First-principles data

orthorhombic PdAu4In2 (Cmmm) / DFT-r2SCAN / electrical resistivity due to phonon scattering at room temperature in the direction of highest conductivity, calculated with r²SCAN: 14.25 micro-ohm cm / r2SCAN electrical resistivity anisotropy ratio (max/min): 1.34 / electrical resistivity due to phonon scattering at 77 K, calculated with Ziman's formula and the r2SCAN functional: 3.55 micro-ohm cm / r2SCAN relative temperature coefficient of the electron-phonon resistivity, d(ln ρ)/dT, at room temperature: 0.340 % per K / Drude momentum relaxation time at room temperature calculated with r²SCAN: 8.8 fs / Drude plasma frequency calculated with r2SCAN: 5.95 eV
cubic Ta3Al2C (P4132) / DFT-r2SCAN / electrical resistivity due to phonon scattering at room temperature in the direction of highest conductivity, calculated with r²SCAN: 70.29 micro-ohm cm / r2SCAN electrical resistivity anisotropy ratio (max/min): 1.00 / electrical resistivity due to phonon scattering at 77 K, calculated with Ziman's formula and the r2SCAN functional: 10.03 micro-ohm cm / r2SCAN relative temperature coefficient of the electron-phonon resistivity, d(ln ρ)/dT, at room temperature: 0.384 % per K / Drude momentum relaxation time at room temperature calculated with r²SCAN: 14.2 fs / Drude plasma frequency calculated with r2SCAN: 2.22 eV
rhombohedral Hf4N3 (R-3m) / DFT-r2SCAN / electrical resistivity due to phonon scattering at room temperature in the direction of highest conductivity, calculated with r²SCAN: 27.35 micro-ohm cm
antiperovskite Er3InN / DFT-r2SCAN / electrical resistivity due to phonon scattering at room temperature in the direction of highest conductivity, calculated with r²SCAN: 23.73 micro-ohm cm / r2SCAN electrical resistivity anisotropy ratio (max/min): 1.00 / electrical resistivity due to phonon scattering at 77 K, calculated with Ziman's formula and the r2SCAN functional: 3.83 micro-ohm cm / r2SCAN relative temperature coefficient of the electron-phonon resistivity, d(ln ρ)/dT, at room temperature: 0.378 % per K / Drude momentum relaxation time at room temperature calculated with r²SCAN: 18.6 fs / Drude plasma frequency calculated with r2SCAN: 3.33 eV
monoclinic Ag2Au9In (C2/m) / DFT-r2SCAN / electrical resistivity due to phonon scattering at room temperature in the direction of highest conductivity, calculated with r²SCAN: 6.04 micro-ohm cm / r2SCAN electrical resistivity anisotropy ratio (max/min): 1.22 / ρph(77 K) from Ziman's resistivity formula: 1.54 micro-ohm cm / r2SCAN relative temperature coefficient of the electron-phonon resistivity, d(ln ρ)/dT, at room temperature: 0.340 % per K / Drude momentum relaxation time at room temperature calculated with r²SCAN: 13.5 fs / Drude plasma frequency calculated with r2SCAN: 7.27 eV
orthorhombic Pr2Pd3Ge5 (Ibam) / DFT-r2SCAN / electrical resistivity due to phonon scattering at room temperature in the direction of highest conductivity, calculated with r²SCAN: 37.58 micro-ohm cm
Ta4CoAs (I422) / DFT-r2SCAN / electrical resistivity due to phonon scattering at room temperature in the direction of highest conductivity, calculated with r²SCAN: 65.18 micro-ohm cm
tetragonal CaPd5Si (P4/mmm) / DFT-r2SCAN / electrical resistivity due to phonon scattering at room temperature in the direction of highest conductivity, calculated with r²SCAN: 7.74 micro-ohm cm
1T-PtTe2 / DFT-r2SCAN / electrical resistivity due to phonon scattering at room temperature in the direction of highest conductivity, calculated with r²SCAN: 32.63 micro-ohm cm / r2SCAN electrical resistivity anisotropy ratio (max/min): 1.03 / electrical resistivity due to phonon scattering at 77 K, calculated with Ziman's formula and the r2SCAN functional: 6.40 micro-ohm cm / r2SCAN relative temperature coefficient of the electron-phonon resistivity, d(ln ρ)/dT, at room temperature: 0.349 % per K / Drude momentum relaxation time at room temperature calculated with r²SCAN: 11.7 fs / Drude plasma frequency calculated with r2SCAN: 3.55 eV; vs lab value: plasma energy 3.43 eV (in the basal plane, at 10 K, from infrared reflectivity, on a single crystal)
inverse perovskite Sc3InN / DFT-r2SCAN / electrical resistivity due to phonon scattering at room temperature in the direction of highest conductivity, calculated with r²SCAN: 21.46 micro-ohm cm
NbPd2Te3 (P21/m) / DFT-r2SCAN / electrical resistivity due to phonon scattering at room temperature in the direction of highest conductivity, calculated with r²SCAN: 62.11 micro-ohm cm
kotulskite (PdTe) / DFT-r2SCAN / electrical resistivity due to phonon scattering at room temperature in the direction of highest conductivity, calculated with r²SCAN: 22.31 micro-ohm cm / r2SCAN electrical resistivity anisotropy ratio (max/min): 1.56 / electrical resistivity due to phonon scattering at 77 K, calculated with Ziman's formula and the r2SCAN functional: 6.20 micro-ohm cm / r2SCAN relative temperature coefficient of the electron-phonon resistivity, d(ln ρ)/dT, at room temperature: 0.343 % per K / Drude momentum relaxation time at room temperature calculated with r²SCAN: 5.1 fs / Drude plasma frequency calculated with r2SCAN: 5.71 eV
Pr2PdAs2 (P63/mmc) / DFT-r2SCAN / electrical resistivity due to phonon scattering at room temperature in the direction of highest conductivity, calculated with r²SCAN: 72.30 micro-ohm cm
hexagonal Li4MgAu (P6/mmm) / DFT-r2SCAN / electrical resistivity due to phonon scattering at room temperature in the direction of highest conductivity, calculated with r²SCAN: 13.14 micro-ohm cm / r2SCAN electrical resistivity anisotropy ratio (max/min): 1.33 / electrical resistivity due to phonon scattering at 77 K, calculated with Ziman's formula and the r2SCAN functional: 2.54 micro-ohm cm / r2SCAN relative temperature coefficient of the electron-phonon resistivity, d(ln ρ)/dT, at room temperature: 0.370 % per K / Drude momentum relaxation time at room temperature calculated with r²SCAN: 7.7 fs / Drude plasma frequency calculated with r2SCAN: 6.36 eV
tetragonal Mg3HfIr4 (P4/mmm) / DFT-r2SCAN / electrical resistivity due to phonon scattering at room temperature in the direction of highest conductivity, calculated with r²SCAN: 3.98 micro-ohm cm
hexagonal Ba2CuZn (P63/mmc) / DFT-r2SCAN / electrical resistivity due to phonon scattering at room temperature in the direction of highest conductivity, calculated with r²SCAN: 45.60 micro-ohm cm / r2SCAN electrical resistivity anisotropy ratio (max/min): 1.19 / electrical resistivity due to phonon scattering at 77 K, calculated with Ziman's formula and the r2SCAN functional: 10.80 micro-ohm cm / r2SCAN relative temperature coefficient of the electron-phonon resistivity, d(ln ρ)/dT, at room temperature: 0.340 % per K / Drude momentum relaxation time at room temperature calculated with r²SCAN: 8.4 fs / Drude plasma frequency calculated with r2SCAN: 3.48 eV
Hf2HgN (P63/mmc) / DFT-r2SCAN / electrical resistivity due to phonon scattering at room temperature in the direction of highest conductivity, calculated with r²SCAN: 15.64 micro-ohm cm
W3Mo13 (Amm2) / DFT-r2SCAN / electrical resistivity due to phonon scattering at room temperature in the direction of highest conductivity, calculated with r²SCAN: 7.25 micro-ohm cm
tetragonal TiPd2Al3 (P4/mmm) / DFT-r2SCAN / electrical resistivity due to phonon scattering at room temperature in the direction of highest conductivity, calculated with r²SCAN: 16.82 micro-ohm cm
hexagonal Zr6ZnBi2 (P-62m) / DFT-r2SCAN / electrical resistivity due to phonon scattering at room temperature in the direction of highest conductivity, calculated with r²SCAN: 21.25 micro-ohm cm / r2SCAN electrical resistivity anisotropy ratio (max/min): 4.31 / electrical resistivity due to phonon scattering at 77 K, calculated with Ziman's formula and the r2SCAN functional: 7.31 micro-ohm cm / r2SCAN relative temperature coefficient of the electron-phonon resistivity, d(ln ρ)/dT, at room temperature: 0.357 % per K / Drude momentum relaxation time at room temperature calculated with r²SCAN: 17.1 fs / Drude plasma frequency calculated with r2SCAN: 2.57 eV
rhombohedral ZrNbC2 (R-3m) / DFT-r2SCAN / electrical resistivity due to phonon scattering at room temperature in the direction of highest conductivity, calculated with r²SCAN: 20.12 micro-ohm cm / r2SCAN electrical resistivity anisotropy ratio (max/min): 1.19 / electrical resistivity due to phonon scattering at 77 K, calculated with Ziman's formula and the r2SCAN functional: 2.07 micro-ohm cm / r2SCAN relative temperature coefficient of the electron-phonon resistivity, d(ln ρ)/dT, at room temperature: 0.450 % per K / Drude momentum relaxation time at room temperature calculated with r²SCAN: 6.7 fs / Drude plasma frequency calculated with r2SCAN: 5.69 eV
tetragonal Zr4PdGa (I422) / DFT-r2SCAN / electrical resistivity due to phonon scattering at room temperature in the direction of highest conductivity, calculated with r²SCAN: 52.77 micro-ohm cm
orthorhombic TaRhSi (Pnma) / DFT-r2SCAN / electrical resistivity due to phonon scattering at room temperature in the direction of highest conductivity, calculated with r²SCAN: 43.47 micro-ohm cm
orthorhombic ScNiSn (Pnma) / DFT-r2SCAN / electrical resistivity due to phonon scattering at room temperature in the direction of highest conductivity, calculated with r²SCAN: 23.08 micro-ohm cm